DFT results

crystal	symmetry	system	experimental value	theory	result
Fe3Sn	P63/mmc	magnetic ordering: ferromagnetic	Fe3Sn (P63/mmc): ordered moment = 2.2 μB (for Fe, saturation magnetisation)	r²SCAN	DOS near E_F (about ±0.2 eV) 0.545 states/eV per atom; spin polarization P close to the Fermi level -28.58 %; highest spin magnetic moment among all atomic sites 2.604 Bohr magnetons
MgAl	R-3m	uniaxially strained by +1% along [1-100]	-	GGA-PBE	DOS near E_F (about ±0.2 eV) 0.382 states/eV per atom; mean carrier speed at the Fermi energy 12.79 10⁵ m/s; total energy per atom referenced to zero strain 0.441 meV/atom; uniaxial stress σ (positive in tension) 0.729 GPa
Si4CGe3	Amm2	uniaxially strained by -1% along [010]	-	revPBE	DOS near E_F (about ±0.2 eV) 0.109 states/eV per atom
LaCo2B2	I4/mmm	ε_biax = +1.6% in the (001) plane	-	revTPSS	DOS near E_F (about ±0.2 eV) 0.446 states/eV per atom